Relaxed structures from a DFT study of Be on Hf's site in HfSiO4 (I41/amd)

They can include metastable forms and reference structures, such as a clean host or a free molecule. Learned potentials proposed many of the starting structures, and made any amorphous part.

A periodic cell (BeHf15O64Si16, charge -1, net moment 1 μB), relaxed in DD-RSH-CAM with forces of up to 0.14 eV/Å left:
96
Lattice="6.5812 -6.5812 5.9708 6.5812 6.5812 5.9708 -6.5812 -6.5812 5.9708" pbc="T T T"
O -1.201 -1.602 2.69
O 1.232 -1.599 2.673
Si 0.024 -1.621 3.74
Hf 3.31 1.652 3.736
O 3.286 -2.858 4.129
O 3.343 -0.449 4.161
O 0.026 -2.833 4.806
O 0.029 -0.417 4.812
Hf 0.009 -4.946 5.229
Si 3.317 -1.67 5.22
O -4.499 -4.91 5.639
O -2.088 -4.937 5.65
O 2.098 -4.936 5.646
O 4.498 -4.93 5.633
O 2.09 1.635 5.635
O 4.486 1.649 5.63
Be 5.897 -2.523 6.254
O 4.531 -1.806 6.286
O 2.123 -1.628 6.293
Si -3.296 -4.92 6.718
Si 3.299 -4.943 6.72
Hf 0.053 -1.646 6.735
Si 3.298 1.633 6.712
Hf 6.6 4.936 6.73
O 6.597 -6.114 7.126
O 0.014 -3.736 7.114
O 6.456 -3.722 7.064
O 6.6 0.56 7.09
O 0.014 -6.143 7.159
O 6.592 2.96 7.23
O 3.295 -6.151 7.788
O -3.292 -6.117 7.801
O -3.321 -3.685 7.754
O 3.309 -3.741 7.797
O 3.312 0.429 7.788
O 3.299 2.838 7.789
Hf -3.269 -8.224 8.202
Hf 3.296 -8.232 8.189
Si 0.005 -4.922 8.221
Si 6.556 -4.889 8.185
Hf 3.377 -1.655 8.238
Si 6.594 1.671 8.205
O -1.194 -8.257 8.595
O 1.223 -8.305 8.635
O -1.177 -1.664 8.636
O 1.234 -1.668 8.63
O 5.298 -1.666 8.797
O 7.938 -1.645 8.833
O -1.237 -4.873 9.239
O 7.782 -4.87 9.244
O 1.234 -4.88 9.255
O 5.371 -4.918 9.281
O 5.391 1.658 9.306
O 7.794 1.658 9.307
Si -0.001 -8.201 9.701
Hf 3.275 -4.909 9.702
Si 0.03 -1.69 9.708
Si 6.608 -1.633 9.689
Hf 3.319 1.626 9.694
Hf 9.866 1.641 9.704
O 3.354 -9.444 10.12
O 3.311 -7.012 10.123
O 3.264 -2.854 10.147
O 3.259 -0.422 10.146
O 9.95 -2.859 10.151
O 9.957 -0.428 10.156
O 0.012 -6.889 10.556
O -0.121 -9.431 10.77
O 0.022 -2.86 10.813
O 6.594 -2.837 10.811
O 0.025 -0.458 10.767
O 6.589 -0.433 10.81
Si 3.43 -8.226 11.144
Hf 0.012 -11.577 11.163
Hf 6.589 -4.906 11.186
Si 3.292 -1.639 11.201
Si 9.906 -1.646 11.21
Hf 0.006 -5.013 11.257
O 2.116 -4.931 11.6
O 4.516 -4.946 11.622
O 2.095 -8.27 12.196
O 4.548 -8.214 12.267
O 2.103 -1.629 12.291
O 4.498 -1.638 12.27
O 8.693 -1.646 12.272
O 11.092 -1.638 12.301
Si 3.302 -4.946 12.686
Hf 6.59 -1.647 12.675
O 6.607 -6.148 13.111
O 6.587 -3.742 13.102
O 3.279 -6.164 13.748
O 3.301 -3.745 13.764
Si 6.592 -4.942 14.175
Hf 3.27 -8.221 14.262
O 5.382 -4.966 15.244
O 7.794 -4.926 15.256

A periodic cell (BeHf15O64Si16, charge +3, net moment 1 μB), relaxed in DD-RSH-CAM with forces of up to 0.14 eV/Å left:
96
Lattice="6.5812 -6.5812 5.9708 6.5812 6.5812 5.9708 -6.5812 -6.5812 5.9708" pbc="T T T"
O -1.222 -1.451 2.6
O 1.204 -1.465 2.584
Si -0.002 -1.556 3.628
Hf 3.281 1.676 3.728
O 0.003 -3.119 4.093
O 3.247 -2.825 4.123
O 3.291 -0.397 4.109
O 0.038 -0.603 4.899
Si 3.248 -1.597 5.14
Hf 0.006 -5.078 5.311
O -4.479 -4.905 5.642
O 4.503 -4.892 5.649
O 2.117 1.648 5.648
O -2.059 -4.913 5.666
O 2.084 -4.927 5.67
O 4.564 1.64 5.694
O 5.874 -0.982 6.12
O 4.601 -1.542 6.176
O 2.179 -1.664 6.325
Si -3.278 -4.92 6.723
Si 3.302 -4.9 6.735
Si 3.319 1.651 6.74
Hf 6.563 5.069 6.715
Hf 0.048 -1.559 6.831
O 6.569 -6.048 7.113
O 0.03 -3.683 7.069
O 6.746 -3.653 7.131
O -0.021 -6.119 7.191
O 6.57 2.896 7.236
O -3.263 -6.122 7.794
O 3.286 -6.104 7.82
O -3.289 -3.719 7.812
O 3.328 -3.689 7.804
O 3.295 0.431 7.797
O 3.313 2.865 7.809
Hf -3.305 -8.216 8.165
Hf 3.281 -8.199 8.218
Si 0.007 -4.863 8.201
Si 6.618 -4.853 8.206
Hf 3.34 -1.623 8.296
O -1.17 -1.607 8.646
O 1.22 -1.599 8.649
O -1.22 -8.32 8.651
O 1.187 -8.114 8.694
O 5.304 -1.636 8.739
Si 6.581 2.349 8.732
O 7.847 -1.579 8.867
O 1.185 -4.883 9.314
O 5.408 -4.899 9.287
O 7.789 -4.935 9.317
O -1.187 -4.821 9.293
O 5.352 1.517 9.296
O 7.817 1.518 9.289
Si -0.026 -8.317 9.698
Hf 3.315 -4.934 9.702
Si 0.027 -1.577 9.719
Hf 3.293 1.644 9.712
Hf 9.869 1.64 9.711
Si 6.445 -1.655 9.784
O 3.342 -9.418 10.108
O 9.877 -2.836 10.128
O 9.848 -0.444 10.121
O 3.274 -7.011 10.17
O 3.234 -2.86 10.157
O 3.264 -0.44 10.153
O 0.192 -9.462 10.777
O -0.391 -7.049 10.836
O 6.557 -2.868 10.831
O 0.008 -2.768 10.804
O 0.002 -0.397 10.792
O 6.56 -0.487 10.884
Hf -0.014 -4.708 11.14
Hf -0.001 -11.541 11.186
Si 3.32 -8.244 11.213
Hf 6.589 -4.916 11.212
Si 3.274 -1.648 11.219
Si 9.855 -1.637 11.214
O 4.451 -4.932 11.606
O 1.974 -5.005 11.684
Be 0.734 -9.097 12.241
O 2.092 -8.342 12.3
O 4.541 -8.254 12.286
O 4.488 -1.65 12.29
O 2.064 -1.633 12.277
O 8.657 -1.639 12.305
O 11.074 -1.621 12.265
Si 3.243 -4.957 12.697
Hf 6.58 -1.666 12.735
O 6.572 -6.116 13.116
O 6.608 -3.722 13.124
O 3.321 -6.175 13.755
O 3.236 -3.746 13.768
Hf 3.378 -8.227 14.19
Si 6.589 -4.916 14.202
O 7.792 -4.958 15.263
O 5.381 -4.904 15.269

A periodic cell (BeHf15O64Si16, charge -1, net moment 1 μB), relaxed in HSE06:
96
Lattice="6.5812 -6.5812 5.9708 6.5812 6.5812 5.9708 -6.5812 -6.5812 5.9708" pbc="T T T"
O -1.211 -1.687 2.686
O 1.234 -1.689 2.67
Si 0.021 -1.665 3.74
Hf 3.284 1.647 3.732
O 3.291 -0.429 4.132
O 3.346 -2.854 4.16
O 0.028 -2.875 4.815
O 0.024 -0.445 4.807
Hf 0.007 -4.963 5.214
Si 3.325 -1.627 5.223
O -4.473 -4.954 5.629
O -2.06 -4.928 5.649
O 2.084 -4.929 5.635
O 4.495 -4.945 5.63
O 2.092 1.646 5.643
O 4.508 1.636 5.635
O 2.121 -1.664 6.298
O 4.549 -1.509 6.29
Be 5.926 -0.798 6.268
Si -3.28 -4.933 6.714
Si 3.299 -4.927 6.713
Hf 0.05 -1.641 6.733
Si 3.3 1.65 6.721
Hf 6.6 4.941 6.731
O 0.004 -6.136 7.126
O 6.604 -3.809 7.084
O 0.026 -3.716 7.138
O 6.477 0.411 7.075
O 6.597 2.829 7.124
O 6.591 -6.233 7.218
O -3.28 -6.139 7.796
O 3.301 -6.138 7.793
O -3.302 -3.706 7.775
O 3.308 -3.716 7.79
O 3.309 0.442 7.798
O 3.295 2.865 7.792
Hf -3.269 -8.232 8.207
Hf 3.294 -8.222 8.194
Si 0.009 -4.93 8.203
Si 6.595 -4.936 8.199
Hf 3.376 -1.638 8.233
Si 6.561 1.596 8.185
O -1.201 -8.192 8.594
O 1.232 -8.14 8.631
O -1.183 -1.626 8.631
O 1.24 -1.621 8.628
O 5.295 -1.628 8.787
O 7.941 -1.648 8.822
O 7.792 1.583 9.249
O -1.207 -4.907 9.274
O 1.219 -4.948 9.285
O 5.384 -4.934 9.302
O 7.802 -4.933 9.305
O 5.367 1.633 9.282
Si 0.002 -8.248 9.698
Hf 3.319 -4.917 9.695
Si 6.607 -1.657 9.684
Si 0.028 -1.601 9.708
Hf 3.276 1.618 9.704
Hf 9.889 1.638 9.706
O 3.289 -9.45 10.129
O 3.34 -7.002 10.126
O 3.252 -2.874 10.143
O 3.262 -0.432 10.145
O 9.951 -0.426 10.149
O 9.962 -2.873 10.155
O 0.02 -9.563 10.561
O -0.11 -7.017 10.774
O 6.59 -2.862 10.809
O 0.023 -2.838 10.77
O 0.02 -0.421 10.815
O 6.593 -0.444 10.807
Si 3.401 -8.228 11.157
Hf 0.012 -4.881 11.165
Hf 6.59 -4.924 11.196
Si 3.291 -1.653 11.202
Si 9.907 -1.646 11.209
Hf 0.008 -11.439 11.257
O 2.075 -4.958 11.606
O 4.502 -4.933 11.617
O 2.077 -8.182 12.216
O 4.542 -8.242 12.272
O 2.094 -1.661 12.294
O 4.504 -1.654 12.271
O 11.1 -1.652 12.303
O 8.685 -1.645 12.272
Si 3.286 -4.951 12.685
Hf 6.589 -1.642 12.673
O 6.595 -6.142 13.081
O 6.598 -3.718 13.127
O 3.255 -6.197 13.718
O 3.289 -3.749 13.772
Si 6.586 -4.948 14.189
Hf 3.271 -8.237 14.252
O 5.34 -5.002 15.212
O 7.82 -4.995 15.228

A periodic cell (BeHf15O64Si16, charge +2), relaxed in r2SCAN with forces of up to 0.28 eV/Å left:
96
Lattice="6.5812 -6.5812 5.9708 6.5812 6.5812 5.9708 -6.5812 -6.5812 5.9708" pbc="T T T"
O -1.226 -1.453 2.61
O 1.225 -1.471 2.598
Si 0.003 -1.565 3.648
Hf 3.278 1.687 3.724
O 0.002 -3.148 4.119
O 3.253 -2.838 4.127
O 3.304 -0.38 4.115
O 0.044 -0.585 4.91
Si 3.24 -1.595 5.151
Hf 0.005 -5.102 5.295
O -4.493 -4.899 5.642
O -2.052 -4.911 5.648
O 2.103 1.648 5.641
O 2.069 -4.921 5.654
O 4.513 -4.873 5.653
O 4.576 1.626 5.701
O 4.577 -1.55 6.235
O 5.896 -0.937 6.196
O 2.149 -1.671 6.33
Si -3.276 -4.914 6.724
Si 3.295 -4.893 6.732
Si 3.312 1.647 6.739
Hf 6.57 5.07 6.716
Hf -0.002 -1.559 6.849
O 6.57 -6.064 7.111
O 0.03 -3.679 7.06
O 6.693 -3.659 7.12
O -0.024 -6.137 7.175
O 6.572 2.902 7.215
O -3.255 -6.137 7.792
O 3.278 -6.113 7.816
O -3.293 -3.71 7.822
O 3.31 -3.679 7.814
O 3.263 0.422 7.807
O 3.308 2.875 7.807
Hf -3.293 -8.213 8.174
Hf 3.284 -8.198 8.223
Si 0.003 -4.868 8.195
Si 6.606 -4.856 8.208
Hf 3.338 -1.621 8.312
O -1.219 -1.602 8.647
O -1.23 -8.288 8.65
O 1.211 -8.097 8.691
O 1.204 -1.598 8.653
Si 6.582 2.324 8.711
O 5.251 -1.639 8.796
O 7.878 -1.638 8.765
O 1.193 -4.896 9.317
O 5.386 -4.909 9.292
O 7.795 -4.95 9.316
O -1.203 -4.834 9.296
O 5.333 1.482 9.26
O 7.838 1.489 9.26
Si -0.018 -8.301 9.698
Hf 3.313 -4.935 9.703
Si 6.574 -1.657 9.678
Si -0.012 -1.567 9.719
Hf 3.285 1.644 9.71
Hf 9.881 1.63 9.711
O 3.35 -9.43 10.088
O 3.289 -6.994 10.153
O 3.197 -2.883 10.169
O 9.919 -2.861 10.162
O 3.23 -0.419 10.163
O 9.916 -0.407 10.163
O 0.164 -9.448 10.796
O -0.345 -6.996 10.846
O 6.585 -2.875 10.807
O -0.007 -2.771 10.813
O -0.011 -0.376 10.804
O 6.584 -0.483 10.856
Hf -0.017 -4.707 11.145
Hf -0.004 -11.517 11.197
Si 3.333 -8.241 11.203
Hf 6.583 -4.897 11.208
Si 3.269 -1.649 11.22
Si 9.873 -1.633 11.224
O 4.456 -4.921 11.604
O 1.953 -5.025 11.696
Be 0.694 -9.029 12.315
O 2.084 -8.315 12.261
O 4.563 -8.266 12.264
O 2.054 -1.631 12.293
O 4.497 -1.65 12.289
O 8.658 -1.635 12.313
O 11.092 -1.627 12.299
Si 3.242 -4.957 12.704
Hf 6.58 -1.662 12.683
O 6.567 -6.108 13.115
O 6.608 -3.694 13.114
O 3.346 -6.171 13.774
O 3.234 -3.723 13.769
Hf 3.22 -8.215 14.223
Si 6.586 -4.897 14.201
O 5.372 -4.877 15.277
O 7.801 -4.938 15.269

A periodic cell (BeHf15O64Si16), relaxed in r2SCAN with forces of up to 0.19 eV/Å left:
96
Lattice="6.5812 -6.5812 5.9708 6.5812 6.5812 5.9708 -6.5812 -6.5812 5.9708" pbc="T T T"
O -1.199 -1.728 2.659
O 1.244 -1.702 2.704
Si -0.002 -1.678 3.747
Hf 3.286 1.63 3.738
O 3.364 -2.851 4.18
O 3.269 -0.427 4.162
O -0.048 -0.464 4.832
O -0.038 -2.866 4.864
Hf 0 -4.962 5.222
Si 3.33 -1.628 5.254
O 4.499 -4.952 5.619
O -4.478 -4.949 5.634
O 2.068 -4.889 5.632
O 2.086 1.642 5.649
O 4.528 1.608 5.634
O -2.06 -4.922 5.657
O 2.085 -1.673 6.319
O 4.54 -1.51 6.327
Si -3.282 -4.927 6.733
Si 3.297 -4.914 6.698
Hf 0.029 -1.656 6.71
Si 3.31 1.629 6.72
Hf 6.62 4.928 6.741
O 0.05 -6.153 7.109
O 6.596 -3.821 7.079
O 6.443 0.404 7.111
O 6.618 2.826 7.114
O 6.604 -6.256 7.217
O -0.032 -3.718 7.168
Be 5.727 -0.982 7.18
O -3.282 -6.157 7.806
O 3.291 -6.141 7.754
O -3.294 -3.73 7.84
O 3.32 -3.699 7.79
O 3.319 0.412 7.804
O 3.326 2.85 7.787
Hf -3.261 -8.223 8.246
Hf 3.331 -8.229 8.156
Si 0.026 -4.961 8.214
Si 6.603 -4.953 8.2
Si 6.563 1.621 8.209
Hf 3.265 -1.651 8.259
O 1.26 -8.29 8.518
O -1.177 -1.638 8.592
O 1.229 -1.646 8.63
O 5.39 -1.536 8.627
O -1.174 -8.077 8.683
O 7.95 -1.664 8.73
O -1.16 -5.063 9.336
O 7.804 -4.958 9.322
O 1.25 -4.914 9.283
O 5.383 -4.939 9.299
O 7.79 1.621 9.277
O 5.358 1.653 9.302
Si 0.092 -8.389 9.64
Hf 3.335 -4.915 9.68
Si 6.654 -1.654 9.663
Si 0.013 -1.635 9.711
Hf 3.265 1.649 9.714
Hf 9.899 1.648 9.703
O 3.361 -6.976 9.994
O 3.178 -9.423 10.086
O 3.325 -2.848 10.128
O 3.298 -0.432 10.14
O 10 -2.887 10.158
O 9.962 -0.427 10.154
O -0.042 -9.661 10.523
O 0.559 -7.155 10.76
O 0.007 -2.882 10.765
O 6.562 -2.867 10.76
O 0.015 -0.455 10.816
O 6.609 -0.444 10.776
Si 3.078 -8.138 11.064
Hf 0.036 -4.893 11.201
Hf 6.58 -4.938 11.189
Si 9.935 -1.655 11.209
Si 3.32 -1.641 11.226
Hf 0.003 -11.492 11.267
O 4.504 -4.955 11.615
O 2.084 -4.933 11.614
O 1.52 -7.804 11.694
O 8.687 -1.663 12.231
O 4.065 -8.228 12.326
O 2.103 -1.67 12.3
O 11.129 -1.66 12.301
O 4.533 -1.641 12.308
Si 3.295 -4.944 12.706
Hf 6.613 -1.651 12.653
O 6.586 -6.178 13.067
O 6.563 -3.733 13.11
O 3.229 -6.159 13.785
O 3.32 -3.716 13.781
Si 6.58 -4.976 14.18
Hf 3.311 -8.223 14.303
O 5.337 -5.057 15.207
O 7.827 -5.032 15.212

A periodic cell (BeHf15O64Si16, charge -2), relaxed in DD-RSH-CAM with forces of up to 0.24 eV/Å left:
96
Lattice="6.5812 -6.5812 5.9708 6.5812 6.5812 5.9708 -6.5812 -6.5812 5.9708" pbc="T T T"
O -1.198 -1.601 2.677
O 1.226 -1.596 2.665
Si 0.022 -1.621 3.736
Hf 3.309 1.67 3.728
O 3.281 -2.865 4.132
O 3.339 -0.447 4.164
O 0.047 -2.841 4.791
O 0.049 -0.408 4.795
Hf 0.003 -4.938 5.228
Si 3.315 -1.673 5.22
O -4.508 -4.922 5.646
O -2.096 -4.937 5.647
O 2.085 -4.936 5.649
O 4.492 -4.933 5.634
O 2.077 1.635 5.639
O 4.478 1.655 5.632
Be 5.921 -2.496 6.258
O 4.533 -1.805 6.284
O 2.127 -1.629 6.303
Si -3.3 -4.935 6.72
Si 3.29 -4.942 6.717
Hf 0.022 -1.647 6.721
Si 3.288 1.634 6.711
Hf 6.579 4.932 6.727
O 6.588 -6.114 7.121
O 0.011 -3.739 7.112
O 6.441 -3.72 7.064
O 6.564 0.568 7.095
O 0.002 -6.145 7.16
O 6.589 2.959 7.224
O -3.302 -6.147 7.787
O 3.289 -6.149 7.784
O -3.283 -3.743 7.798
O 3.3 -3.744 7.797
O 3.301 0.431 7.788
O 3.289 2.838 7.788
Hf -3.285 -8.228 8.21
Hf 3.292 -8.231 8.217
Si -0.001 -4.924 8.219
Si 6.547 -4.887 8.18
Hf 3.357 -1.657 8.241
Si 6.582 1.679 8.209
O -1.209 -8.266 8.592
O 1.209 -8.302 8.634
O -1.207 -1.663 8.608
O 1.21 -1.665 8.635
O 5.269 -1.664 8.811
O 7.897 -1.65 8.855
O -1.232 -4.877 9.248
O 7.77 -4.868 9.239
O 1.229 -4.885 9.251
O 5.363 -4.923 9.276
O 7.785 1.648 9.305
O 5.379 1.668 9.31
Si -0.014 -8.2 9.697
Hf 3.266 -4.936 9.706
Si -0.016 -1.686 9.693
Si 6.575 -1.635 9.706
Hf 3.31 1.649 9.701
Hf 9.861 1.622 9.696
O 3.327 -9.435 10.102
O 3.298 -7.025 10.099
O 3.242 -2.858 10.145
O 3.238 -0.419 10.145
O 9.915 -2.873 10.161
O 9.922 -0.413 10.164
O -0.021 -6.889 10.549
O -0.123 -9.425 10.772
O -0.009 -2.857 10.803
O 6.566 -2.843 10.823
O -0.007 -0.455 10.76
O 6.563 -0.428 10.819
Hf 0.005 -11.567 11.165
Si 3.339 -8.227 11.199
Hf 6.581 -4.914 11.183
Si 3.273 -1.64 11.197
Si 9.88 -1.645 11.195
Hf 0 -5.024 11.254
O 2.105 -4.928 11.604
O 4.507 -4.946 11.617
O 4.611 -8.211 12.191
O 2.21 -8.254 12.299
O 2.079 -1.629 12.281
O 4.48 -1.64 12.267
O 8.672 -1.646 12.274
O 11.076 -1.637 12.292
Si 3.296 -4.938 12.685
Hf 6.58 -1.646 12.683
O 6.604 -6.143 13.109
O 6.58 -3.741 13.102
O 3.31 -6.124 13.775
O 3.288 -3.726 13.75
Hf 3.174 -8.228 14.135
Si 6.585 -4.94 14.174
O 5.382 -4.952 15.249
O 7.787 -4.925 15.256
